{"compound": "hexagonal holmium digallide", "space_group": "P6/mmm, no. 191", "system": "element: Ga", "method": "a learned potential, harmonic, on a structure that the potential relaxed and DFT didn't", "lowest optical phonon at Γ (negative if imaginary) by a learned potential [cm⁻¹]": -12, "highest phonon at Γ without the LO shift by a learned potential [cm⁻¹]": 270, "lowest phonon among the waves that double the cell (negative if imaginary) by a learned potential [cm⁻¹]": 28, "most imaginary phonon (negative, or 0 if there is none) by a learned potential [cm⁻¹]": -46, "top of the phonon spectrum by a learned potential [cm⁻¹]": 274}
{"compound": "hexagonal LaAcCl4F2", "space_group": "P-6m2, no. 187", "method": "HSE", "calculated band gap [eV]": 6.0}
{"compound": "NiPtInSb", "space_group": "P3m1", "method": "r²SCAN", "density [g/cm³]": 10.88, "energy above competing phases [meV/atom]": 23, "cohesive energy [eV/atom]": 4.24, "states at Fermi level [per eV per atom]": 0.40}
{"compound": "monoclinic SO4Cl2", "space_group": "C2, no. 5", "method": "vdW-DF3-opt2", "formation energy [eV/atom]": -0.6}
{"compound": "tetragonal Ba3ReN4F", "space_group": "I4/mcm, no. 140", "method": "HSE", "calculated band gap [eV]": 2.8}
{"compound": "tetragonal calcium peroxide", "space_group": "I4/mmm, no. 139", "method": "PBEsol, on the structure from HSE06", "electronic permittivity in PBEsol": 3.41}
{"compound": "Y6B7F6", "space_group": "Amm2", "method": "r²SCAN+rVV10", "volume [Å³/atom]": 13}
{"compound": "trigonal Pd2AgH2", "space_group": "P-3m1, no. 164", "method": "GGA-PBEsol", "product of λ and the phonons' mean square energy [meV²]": 1387, "logarithmic mean energy of the phonons that couple [meV]": 20.0}
{"compound": "cubic Ba2ZnCl6", "space_group": "Fm-3m, no. 225", "system": "temperature: 600, doping: 21", "method": "a relaxation time of 10 fs in r²SCAN", "peak power factor with electrons at 600 K for 10 fs [μW/(cm K²)]": 16.2, "peak power factor with holes at 600 K for 10 fs [μW/(cm K²)]": 36.0}
{"compound": "tetragonal BaSrZn", "space_group": "I4mm, no. 107", "method": "GGA-PBE", "volume [Å³/atom]": 40}
{"compound": "trigonal Ti3O", "space_group": "P-31c, no. 163", "method": "r²SCAN+rVV10", "volume [Å³/atom]": 13, "experimental value": "volume = 13.72 Å³/atom (diffraction)"}
{"compound": "monoclinic Rb2Be2O3", "space_group": "C2/c, no. 15", "method": "r²SCAN+rVV10", "density [g/cm³]": 3.25, "energy above competing phases [meV/atom]": 43, "cohesive energy [eV/atom]": 4.85}
{"compound": "cubic NbRhGe", "space_group": "F-43m, no. 216", "method": "r²SCAN", "volume [Å³/atom]": 17}
{"compound": "trigonal CuBe4", "space_group": "P-3m1, no. 164", "method": "r²SCAN", "logarithmic mean energy of the phonons that couple [meV]": 37.9, "London penetration depth without defects in r2SCAN [nm]": 36, "coherence length without defects in r2SCAN [nm]": 2865, "product of λ and the phonons' mean square energy in r2SCAN [meV²]": 851}
{"compound": "LiC5O4N2H3·H2O", "space_group": "P1", "method": "HSE06+D3", "formation energy [eV/atom]": -0.8}
{"compound": "tetragonal CaFeN2", "space_group": "I-42d, no. 122", "method": "r²SCAN", "formation energy [eV/atom]": -0.6}
{"compound": "hexagonal BaPd3Pt2", "space_group": "P6/mmm, no. 191", "system": "wavelength: 633, thickness: 10", "method": "PBEsol, for the best-conducting or the mean polarisation", "energy of the lowest plasmon for the best-conducting or the mean polarisation [eV]": 7.05}
{"compound": "orthorhombic NbRh", "space_group": "Pmma, no. 51", "method": "r²SCAN", "formation energy [eV/atom]": -0.4}
{"compound": "orthorhombic NaSrSb", "space_group": "Pnma, no. 62", "method": "r²SCAN+rVV10", "electron effective mass [m_e]": 0.57}
{"compound": "tetragonal SrNiGeH", "space_group": "P4/nmm, no. 129", "method": "r²SCAN", "formation energy [eV/atom]": -0.6}
{"compound": "tetragonal CaGeH", "space_group": "P4/nmm, no. 129", "method": "r²SCAN", "magnetic moment [μB/atom]": 0.0}
{"compound": "K2Na(BF4)3", "space_group": "C2", "method": "r²SCAN, of the electrons alone, at long wavelengths", "birefringence": 0.014, "refractive index": 1.294}
{"compound": "tetragonal ordered TlI0.5Br0.5", "space_group": "P4/mmm, no. 123", "method": "HSE", "calculated least direct gap [eV]": 2.47}
{"compound": "bcc beryllium", "method": "LDA", "depth of absorption at 30.4 nm by TDDFT [nm]": 456.4, "depth of absorption at 58.4 nm by TDDFT [nm]": 22.2, "reflectance at 30.4 nm by TDDFT [%]": 0.37, "reflectance at 58.4 nm by TDDFT [%]": 12.0}
{"compound": "KHgSnF6", "space_group": "P1", "method": "r²SCAN", "electronic permittivity": 2.29, "lowest optical vibration at Γ [cm⁻¹]": 32, "highest vibration at Γ, with the longitudinal shift [cm⁻¹]": 636}
{"compound": "tetragonal K2MgPd2", "space_group": "P4/nmm, no. 129", "method": "r²SCAN, from the optical spectrum", "plasma energy of the free electrons [eV]": 4.35}
{"compound": "hexagonal SrRh4Ga3Ge3", "space_group": "P-6m2, no. 187", "method": "r²SCAN", "width of the hyperbolic range of photon energy [eV]": 0.00, "chroma C*": 10, "lightness L*": 81, "redness a*": -1, "yellowness b*": 10, "least plasma energy over polarisations [eV]": 2.81}
{"compound": "tetragonal thallium(I) borohydride", "space_group": "P4/nmm, no. 129", "method": "HSE", "calculated least direct gap [eV]": 4.93}
{"compound": "SrCu4As2", "space_group": "R-3m", "method": "r²SCAN", "volume [Å³/atom]": 17, "experimental value": "volume = 17.08 Å³/atom (diffraction)"}
{"compound": "hexagonal ThIrSn", "space_group": "P-62m, no. 189", "system": "element: Sn", "method": "PBEsol, harmonic", "root-mean-square displacement of Sn along one axis at 298 K by PBEsol [Å]": 0.069}
{"compound": "hexagonal YAuSi", "space_group": "P-6m2, no. 187", "method": "phonons alone in r²SCAN, at 300 K", "mean free path of electrons at 300 K in r2SCAN [nm]": 5.6}
{"compound": "monoclinic potassium digermanate", "space_group": "Cc, no. 9", "system": "gap: G0W0", "method": "the Bethe-Salpeter equation (on r²SCAN's bands, from G0W0's gap)", "calculated photon energy of the first bright exciton (counted from G0W0's gap) [eV]": 5.04}